First-principles data

Task: estimate the PBEsol result for rhombohedral AlZnInO₄ (R3m) (constrained to the ScZnInO₄ lattice) (remark: doubtful).
Answer: directionally averaged hole effective mass (harmonic mean) 2.021 mₑ

Task: estimate the PBEsol result for Al2AsSb (C222) (-1.5% uniaxial strain along [100]).
Answer: maximum first-shell bond length around antimony 2.655 Å and mean lateral strain ε_lat 0.511 %

Task: estimate the PBE result for tetragonal Sr₂TiNbO₆ (P4/mmm) ((001) in-plane biaxial strain of +2.25%, no out-of-plane cell relaxation).
Answer: average nearest-neighbour interatomic distance 2.174 Å, minimum first-shell distance around Ti 1.996 Å and maximum first-shell bond length around titanium 2.049 Å

Q: What does PBE give for trigonal CaCd₃Zn₂O₆ (P3m1)?
A: The ΔHf is -1.41 eV atom⁻¹.

Q: What does PBE0 give for trigonal Ga₃P₂As (P3m1)?
A: The calculated band gap is 2.73 eV.

Task: estimate the r²SCAN result for rhombohedral NaBe₂BO₃F₂ (R32) (remark: doubtful: it relaxed to a cell whose proportions differ from the given one's by over 8%).
Answer: electron effective mass m* 0.58 mₑ

Task: estimate the PBE result for cubic CaH₂ (Fm-3m).
Answer: Hill shear modulus 31.82 GPa, Young's modulus E in the Hill approximation 76.83 GPa, elastic modulus C11 93.65 GPa, elastic modulus C12 18.78 GPa and elastic modulus C44 28.54 GPa

Q: What does PBEsol give for orthorhombic GeTeS₄ (Cmmm)?
A: The average volume per atom is 22.2 Å^3/atom.

Task: estimate the LDA result for tetragonal PbHfO₃ (P4mm).
Answer: ΔHf -2.80 eV atom⁻¹

Q: What does PBEsol give for orthorhombic ZnTe₂O₅ (Pbcn)?
A: The lowest zone-center optical phonon frequency (negative if imaginary) is 34.38 1/cm.

Q: What does PBE give for a sheet of SnS2 (+1% uniaxial strain along a shortest lattice vector)?
A: The lowest zone-center optical phonon frequency (negative if imaginary) is 185.8 1/cm.

Task: estimate the LDA result for Mn7FeNi8 (Fmmm) (remark: doubtful: it includes the strain energy of another functional's geometry).
Answer: ΔHf 0.23 eV atom⁻¹

Task: estimate the PBEsol result for rhombohedral Bi₂FeAlO₆ (R3) (uniaxial strain ε = +1.5% along [0001]) (remark: not the ground state).
Answer: total magnetic moment per atom 0.50 Bohr magnetons per atom

Task: estimate the GFN1-xTB (tight binding) result for rhombohedral ordered In₀.₅Ga₀.₅P₀.₅As₀.₅ (R3m) (biaxial ε∥ = -1%, (0001) plane).
Answer: E_strain 1.794 meV/atom and average of the two in-plane principal stresses (tension taken as positive) -1.190 GPa

Q: What does WC give for hexagonal CaHI (P6₃/mmc)?
A: The average volume per atom is 21.5 Å^3/atom.
Experimentally, CaHI (P4/nmm) has a volume of 24.70 Å³/atom (diffraction).

Task: estimate the PET-OMat-S (machine-learned potential) result for In2TeS (Ima2) (+4.5% shear strain between [100] and [010]).
Answer: E_strain 0.886 meV/atom and tangential stress 0.359 GPa

Q: What does r²SCAN give for PdGe (P63/mmc)?
A: The lowest zone-center optical phonon frequency (negative if imaginary) is 84.99 1/cm.

Q: What does PBE give for NiAs-type MnSb (P63/mmc)?
A: The mass density is 7.208 g cm⁻³, the average nearest-neighbour interatomic distance is 2.749 Å, the lattice parameter a is 4.099 Å, the c is 5.596 Å and the average Mn-site bond length (8 nearest neighbors) is 2.761 Å.
Experiment gives it a density of 6.9 g/cm³ and a = 4.141, c = 5.782 Å (powder XRD).

Task: estimate the PBE+D3(BJ) result for rhombohedral GaAl₆As₇ (R3m).
Answer: electron effective mass m* 0.10 mₑ

Q: What does r2SCAN+rVV10 give for VNbC2 (R-3m) (remark: doubtful: it includes the strain energy of another functional's geometry)?
A: The ΔHf is -0.61 eV atom⁻¹.

Task: estimate the AM05 result for Ir2Al9 (P21/c) (remark: doubtful: it includes the strain energy of another functional's geometry).
Answer: ΔHf -0.48 eV atom⁻¹

Q: What does GW (G0W0@PBEsol) give for trigonal MgAl₂SiO₆ (P-3m1) (biaxial ε∥ = +1.5%, (0001) plane)?
A: The calculated minimum vertical band gap is 3.540 eV.

Task: estimate the PBEsol result for trigonal ordered Mg₀.₅Cd₀.₅Te (P3m1).
Answer: mass density 4.810 g cm⁻³, average nearest-neighbour interatomic distance 2.796 Å, lattice parameter a 4.575 Å, c 7.463 Å and average Te-site bond length (4 nearest neighbors) 2.801 Å

Task: estimate the rSCAN result for orthorhombic PbTiO₃ (Amm2) (constrained to the BaTiO₃ lattice).
Answer: calculated band gap 2.35 eV

Task: estimate the PBEsol result for a sheet of Hf4Se4TeS3.
Answer: ΔHf -1.35 eV atom⁻¹

Task: estimate the PBEsol result for trigonal Pt₂Pd₃Ge₂Si₃ (P3m1).
Answer: average DOS within approximately ±0.2 eV of the Fermi level 0.399 states/eV per atom

Q: What does PBEsol give for tetragonal ordered Hf₀.₅Zr₀.₅Ge₀.₅Sn₀.₅O₄ (I-4) (remark: doubtful: the cell is unstable against strain in DFT)?
A: The elastic modulus C11 is 216.8 GPa, the elastic modulus C12 is 345.4 GPa, the elastic modulus C13 is 122.8 GPa, the elastic modulus C33 is 316.9 GPa and the elastic modulus C44 is 5.60 GPa.

Q: What does PBE give for an atomically thin sheet of SnPtS₂Se₂?
A: The electron affinity (EA) is 4.75 eV.

Task: estimate the PET-MAD-S 1.6 (machine-learned potential) result for orthorhombic ordered Hf₀.₅Ti₀.₅B (Pmc2₁) (+2% [100] uniaxial strain, lateral dimensions fixed).
Answer: E_strain 6.013 meV/atom and axial stress under uniaxial loading (tensile positive) 8.050 GPa

Q: What does PBEsol give for Sr2AlSbO6 (Fm-3m) (+2.25% uniaxial strain along [110])?
A: The electron effective mass m* is 0.27 mₑ.

Task: estimate the PBE result for rhombohedral AgCoO₂ (R-3m) ([0001], [11-20] shear strain component = +4.5%).
Answer: E_strain 1.471 meV/atom and tangential stress 0.923 GPa

Task: estimate the PBE result for ZnFe2HfO6 (R3) (remark: without LO-TO splitting).
Answer: highest Γ-point phonon frequency 627 1/cm